Computed values

We ran DFT-PBE on O substituting for C in a sheet of C (1 in 32) and found that its unit cell dimension a is 2.466 Å, its thickness excluding van der Waals radii is 0.000 Å, its ⟨d⟩ from the doped site to its 3 NNs is 1.488 Å and its per-atom area change ΔA/A0 is 0.017 %. We ran WC on the (010) surface of GeSiO4 (Cmmm) (6.1 Å film) and found that its ionisation energy is 7.96 eV. We ran DFT-PBEsol on alpha-Ga2O3 (R-3c) and found that its mean atomic volume is 9.7 Å^3/atom. In experiments on Ga2O3 (C2/m), the volume is 10.44 Å³/atom (273 K, diffraction). When a potassium atom occupying a rubidium lattice site (site 2 of 3) in CuRb₃O₂ (#14) (1 in 12) is calculated with DFT-PBEsol, the unit cell dimension a is 6.670 Å, the b-axis lattice constant is 9.612 Å, the unit-cell parameter c is 9.304 Å, the ⟨d⟩ from the doped site to its 3 NNs is 2.787 Å and the atomic volume change ΔΩ/Ω0 is -0.774 %.